Simulation summary

When Li2FeBO4 in Pc is calculated with r2SCANh, the band gap by r2SCANh is 3.80 eV and the excess of the least direct gap over the band gap by r2SCANh is 0.01 eV.
When Bi2TeI in No. 166 is calculated with rev-vdW-DF2, the formation energy is -0.24 eV per atom.
We ran r²SCAN on NaHgVO4 in Cmcm and found that its density is 5.68 g/cm³ and its cohesive energy is 4.41 eV/atom.
When PtCu2Te2I2 in No. 164 is calculated with r2SCAN+rVV10, the volume is 26.7 Å³ per atom.
We ran HSE on CaSiN2 in P212121 and found that its theoretical band gap is 5.37 eV. As measured, CaSiN2 (orthorhombic, Pbca) has an optical gap of 4.16 eV (approximate value, diffuse reflection spectrum).
When TcWNa2O6 in No. 2 is calculated with r2SCAN+U, the largest atomic moment is 1.49 μB, the magnetisation is 0.00 T and the lead of parallel spins over the best other order is -157 meV per magnetic atom.
When Ba3CuGe5 in P31m is calculated with r2SCAN+rVV10, the magnetic moment is 0.00 μB per atom.
We ran GGA-PBE on enargite-type copper selenophosphate and found that its volume is 21.1 Å³ per atom. In the lab, it shows a volume of 20.39 Å³/atom (diffraction).
When InSr2SbO6 in No. 14 is calculated with HSE, the theoretical band gap is 3.63 eV. When it is measured, the band gap is 4.2 eV (powder, diffuse reflectance).
We ran PBEsol+DMFT at 600 K with no U on the anions on CrMnGeO6 in No. 102 (double counting: following, kelvin: 600) and found that its magnetic ions' share of the states at the poorer edge of the gap by DMFT, taken as 0 if there is no gap or a wide band sets it is 0.0 %.
We ran r²SCAN on dicadmium stannate in No. 55 and found that its volume is 12.7 Å³ per atom. Experiment gives it a volume of 12.51 Å³/atom (diffraction).
We ran r2SCAN+rVV10 on BaBe2V2O8 in P-1 and found that its density is 4.32 g/cm³ and its cohesive energy is 6.13 eV/atom.
We ran G0W0 with the Bethe-Salpeter equation (from r2SCAN) on Sc3Li3Te2O12 in No. 146 and found that its energy of the lowest direct exciton by G0W0 and the Bethe-Salpeter equation is 5.28 eV and its theoretical binding energy of the exciton that the optical gap counts is 1.17 eV.
When K3As5O9 in No. 157 is calculated with r²SCAN, the volume is 19.8 Å³ per atom.
When ReCsH7 in No. 123 is calculated with r²SCAN, the formation energy is -0.13 eV per atom.
We ran r2SCAN+rVV10 on CuTlSe in No. 129 and found that its theoretical band gap is 0.07 eV. Experimentally, CuTlSe (P4/nmm) has a band gap of 0.56 eV (polycrystal, doped, Arrhenius fit of Hall carrier density).